RuCo (space group Cmmm, orthorhombic) by PBE → cell volume per atom 13 Å³/atom
orthorhombic perovskite potassium niobate by LDA → ΔE_f -3.0 eV/atom [observed: formation enthalpy = -1336 kJ/mol (orthorhombic perovskite, powder, 298 K, oxide melt solution calorimetry with thermochemical cycle)]
Al₃P₂As (space group P3m1, trigonal) by MS2 (remark: doubtful: it includes the strain energy of another functional's geometry) → ΔE_f -0.7 eV/atom
AlCu₂InO₄ (space group P3̄m1, trigonal), -2.4% biaxial strain parallel to (0001) by PBE+D3(BJ) (remark: without LO-TO splitting) → top zone-centre optical mode 753 1/cm
MnP-type chromium arsenide, (100) biaxial strain, ε_∥ = -2.4%, ε_⊥ = 0 by PBE → near-Fermi-level density of states (DOS, window half-width ≈ 0.2 eV) 0.576 states/eV per atom, spin polarisation near the Fermi level -3.82 %, largest single-site spin moment (m_max) 2.208 μB [observed: unstrained CrAs (MnP type, Pnma): ordered moment = 1.7 μB (for Cr, double-helical magnetic order)]
KBaZrNbO6 (space group F-43m) by MACE-MPA-0 (machine-learned potential) → ΔE_f -3.0 eV/atom
monoclinic TiO (space group C2/m), -2% biaxial strain in the (001) plane by PBE → longest center-to-vertex distance in the O coordination polyhedron 2.155 Å, lattice strain perpendicular to the (001) planes 1.552 %
face-centered cubic cobalt by RPBE → single-crystal elastic constant C12 150.0 GPa, single-crystal elastic constant C44 131.2 GPa, largest single-site spin moment (m_max) 1.763 μB, isotropic Poisson ratio (VRH) 0.287, v_L (polycrystal) 5.980 km s⁻¹, aggregate shear-wave velocity V_S 3.271 km s⁻¹ [observed: C12 = 160 GPa (298 K), C44 = 92 GPa (298 K), Poisson's ratio = 0.337 (β (fcc), 298 K); Co (cubic close-packed (fcc), nanocrystalline, Fm-3m): ordered moment = 1.8 μB (film, 21.6 nm, for Co, 300 K, SQUID magnetometry); Co (fcc + hcp): longitudinal speed of sound = 5.749 km/s (polycrystal, cast, mixed 33% fcc and 67% hcp), transverse speed of sound = 2.98 km/s (polycrystal, cast, mixed 33% fcc and 67% hcp)]
BAlP₂ (space group P4̄m2, tetragonal), +4.5% shear, axes [110] and [001] by PBE → calculated minimum direct band gap 0.703 eV
sodium hydride (space group Fm3̄m, cubic), (001) biaxial strain, ε_∥ = +1%, ε_⊥ = 0 by SevenNet-0 (machine-learned potential) → E_strain 0.497 meV atom⁻¹, avg. in-plane stress (+ = tension) 0.551 GPa
monoclinic hafnia (space group P2₁/c, monoclinic), +1.6% uniaxial deformation along [010] by r2SCAN → hole effective mass (harmonic mean over directions) 2.728 m_e
HgZnSSe (space group P3m1, trigonal) by HSE06@PBE → calculated minimum direct band gap 1.104 eV
MgCuO₂ (space group I4₁/amd, tetragonal) by SCAN (remark: doubtful: it includes the strain energy of another functional's geometry) → E − E(P21/m) -26.18 meV atom⁻¹
Pb₃Si (space group P4̄m2, tetragonal) by r2SCAN → cell volume per atom 36 Å³/atom
In3AlP4 (space group I-43m) by PBEsol → cell volume per atom 19 Å³/atom
KSn₄P₃O₁₂ (space group R3c, rhombohedral), +2.4% biaxial strain parallel to (0001) by PBE → a-axis length 10.34 Å [observed: unstrained KSn4P3O12 (R3c): a = 9.734, c = 24.475 Å (293 K, diffraction)]
PdNiSi₂ (space group P4mm, tetragonal), 1.5 GPa by r2SCAN → near-Fermi-level density of states (DOS, window half-width ≈ 0.2 eV) 0.261 states/eV per atom, average electron speed at the Fermi level 6.671 10⁵ m/s
Cs4VO4 (space group C2/c) by r2SCAN → net magnetic moment μ 0.1 Bohr magnetons per atom
Sr2MnVO5 (space group Ima2) by PBE+U → largest single-site spin moment (m_max) 4.330 μB
B₄SbAs₂P (space group P4̄2m, tetragonal) by PBEsol → ρ_calc 5.104 g cm⁻³, average nearest-neighbor distance ⟨d_NN⟩ 2.048 Å, a-axis length 4.833 Å, unit-cell parameter c 4.817 Å, mean B-site bond distance (CN = 4) 2.092 Å
Sb3AsSe3 (space group R3m), +2.4% uniaxial strain along [1-100], other dimensions held by r2SCAN+rVV10 (remark: doubtful) → m_e* 1.82 m_e
Ru₂PtNi (space group P4/mmm, tetragonal) by LDA → near-Fermi-level density of states (DOS, window half-width ≈ 0.2 eV) 1.633 states/eV per atom, average electron speed at the Fermi level 3.038 10⁵ m/s
Pd₃Bi₂Se₂ (space group C2/m, monoclinic), +1% biaxial strain parallel to (010) by PBEsol → calculated E_gap 0.0 eV [observed: unstrained Pd3Bi2Se2 (C2/m): band gap = 0 eV (a metal, no gap)]
bismuth oxyselenide (space group I4/mmm, tetragonal), +1.5% uniaxial deformation along [001] by PBE → lowest q = 0 optical phonon frequency ν_opt (minus sign if imaginary) 19.86 1/cm